Q: What does MS1 give for Sr2IrZn in R3m?
A: The enthalpy of formation is -0.23 eV atom⁻¹.

Task: estimate the PET-OMat-S (machine-learned potential) result for Pd4PtAg4 in I4/mmm (+1% axial strain in the [001] direction).
Answer: E_strain 0.332 meV per atom and uniaxial stress (+ tensile, − compressive) 0.683 GPa

Task: estimate the r2SCAN meta-GGA result for ordered SrBr0.25Cl1.75 in Pm.
Answer: average electron effective mass 0.41 m_0

Task: estimate the HSE06 hybrid DFT result for stannite Cu2CdSnSe4 in I-42m (+1.5% axial strain in the [001] direction).
Answer: atomic volume 24.9 Å3/atom
As measured, unstrained Cu2CdSnSe4 (I-42m) has a volume of 24.26 Å³/atom (diffraction).